When the point defect In_Al (6-fold site) in andalusite (Al₂SiO₅) (1 out of 8) is calculated with r²SCAN, the substitution energy is 4.44 eV.

We ran r²SCAN on a (010) film of CuInS2 (about 8 Å thick (on the ordered crystal's own axes), with O for the outermost S) and found that its ionization potential is 4.79 eV.

We ran r²SCAN on a ScZrSnC(112̄0) slab [P6₃mc] (thickness t = 5.0 Å) and found that its density of states within about 0.2 eV of the Fermi level is 0.703 states/eV per atom.

We ran HSE06 on a Nb₂VWC₃(112̄0) slab [R3m] (thickness t = 6.1 Å) and found that its work function is 3.60 eV.

When N substituting for S in a sheet of GeS (3.7% N) is calculated with HSE06 (remark: doubtful: a missing or small moment may come from starting with too little spin, or none), the computed widest gap near the Fermi level is 2.509 eV and the computed gap between filled and empty levels is 0.000 eV.

We ran r²SCAN on the point defect Ir_Ti in cubic SrTiO₃ (1 out of 8) and found that its net spin moment of the cell is 1 μB and its largest spin moment on one atom is 0.518 μB.

When the point defect V_Pt× (next to 6 Fe, 2 Ni and 4 Pt) in Fe₂CoPt₅Ni₂ [P2/m] (relative to the pure elements, supercell of 40 atoms) is calculated with GGA-PBEsol, the defect formation energy is 2.19 eV.

We ran HSE06 on an α-FeSi₂(001) slab (thickness t = 15.3 Å) (remark: doubtful: it includes the strain energy of another functional's geometry) and found that its surface energy is 2.39 J/m².

We ran r²SCAN on B2 LaTl and found that its density of states within about 0.4 eV of the Fermi level is 0.792 states/eV per atom.

We ran DD-RSH-CAM on antifluorite Mg₂Ge and found that its computed widest gap near the Fermi level is 0.449 eV and its computed gap between filled and empty levels is 0.449 eV. In experiments on it, the band gap is 0.57 eV (optical indirect gap).

When a NiAgCu₅(112̄0) slab [R3m] (thickness t = 6.5 Å) is calculated with MACE-MPA-0 (machine-learned potential), the surface energy is 1.29 J/m².

When Sn2MgO3 [Pmn21] is calculated with AK13, the median energy of the optical transitions is 5.175 eV.

When CoTeO₃ [Pnma] is calculated with HSE06 (remark: not the ground state), the shear modulus (Hill average) is 53.08 GPa, the Young's modulus (Hill average) is 133.8 GPa, the largest spin moment on one atom is 2.710 μB, the Poisson's ratio (Hill average) is 0.261, the longitudinal speed of sound in a polycrystal is 5.049 km/s and the transverse speed of sound in a polycrystal is 2.873 km/s.

We ran HSE06 on the (100) surface of MgCd4S5 [I-4m2] (4.1 Å film) and found that its computed smallest direct gap is 3.211 eV.

When the point defect Au_Pd (site 3 of 3) in La₂Pd₄InSi₃ [P4̄m2] (1 out of 16) is calculated with GGA-PBEsol, the density of states within about 0.4 eV of the Fermi level is 0.567 states/eV per atom.

When ZrOTe [P4/nmm] is calculated with mTASK, the mean electron mass is 1.02 electron masses.

We ran rigid-ion Morse (force field) on MgZn₃Ge₂O₈ [R3̄m] and found that its shear modulus (Hill average) is 89.73 GPa, its Young's modulus (Hill average) is 230.9 GPa, its highest zone-centre vibration of the computed cell is 886.5 cm⁻¹, its energy of mixing from Mg2GeO4 and Zn2GeO4 in the Fd-3m structure is 0.863 meV/atom, its Poisson's ratio (Hill average) is 0.286 and its longitudinal speed of sound in a polycrystal is 7.199 km/s.

When Ba₃CaSe₄ [Cmmm] is calculated with HLE17, the hole mass (harmonic mean over directions) is 0.634 m_e.

We ran GAM on a RhTeS₂(112̄0) slab [R3̄m] (thickness t = 7.1 Å) and found that its density of states within about 0.2 eV of the Fermi level is 0.340 states/eV per atom.

We ran r2SCAN+SOC on MoCu [P4/mmm] and found that its density of states within about 0.2 eV of the Fermi level is 0.677 states/eV per atom and its mean Fermi velocity is 5.799 10⁵ m/s.

We ran GGA-PBEsol on a Rb-for-K substitution in a sheet of KOsOCl<sub>4</sub> (1 of 4 replaced) and found that its work function is 6.62 eV.

We ran HSE06 on TaCo₄Ga₃ [I4/mmm] and found that its density of states within about 0.2 eV of the Fermi level is 0.288 states/eV per atom, its spin polarisation near the Fermi level is -34.10 % and its largest spin moment on one atom is 1.142 μB.

When Hg₂MgZn₃SSe₅ [Cm] is calculated with HSE06, the mean distance from Zn to its 4 nearest neighbours is 2.482 Å and the mean distance from Mg to its 4 nearest neighbours is 2.532 Å.

When the point defect V_Al× (site 2 of 3) in InAl₃B₂P₆ [P1] (24 atoms/cell) is calculated with HSE06 (remark: doubtful: the cell, or its vacuum, may be too small for this result), the computed widest gap near the Fermi level is 1.294 eV.

We ran v2-sregTM on Zr5ZnSb3 [P63/mcm] and found that its density of states within about 0.4 eV of the Fermi level is 0.521 states/eV per atom.

When the (11-20) surface of Nb3PdS6 [R-3] (8.7 Å film) is calculated with GGA-PBEsol, the surface energy is 0.51 J/m².

When the point defect In_Se× (3-fold site) in In₅Se₈ [I4̄m2] (26-atom supercell, Se-rich conditions) is calculated with HSE06 (remark: doubtful: it includes the strain energy of another functional's geometry), the defect formation energy is 0.28 eV.

We ran GGA-PBEsol on the (110) surface of TiNiZnIn [F-43m] (4.4 Å film) and found that its surface energy is 1.29 J/m².

We ran HISS on Zr3Ta3Si2Ge [P-62m] and found that its volume is 17.9 Å³ per atom.

We ran HSEsol on Sn substituting for In (site 2 of 4) in In4N3P [P3m1] (1 in 16) and found that its density of states within about 0.4 eV of the Fermi level is 0.059 states/eV per atom.

When the point defect V_Te× (5-fold site) in CsLaCdTe₃ [Cmcm] (36 atoms/cell) is calculated with r²SCAN, the largest shift of a host atom is 0.748 Å.

We ran GGA-PBEsol on the point defect Co_Ni in ε-FeSi-type NiSi (with 25% cobalt) and found that its density of states within about 0.4 eV of the Fermi level is 0.318 states/eV per atom.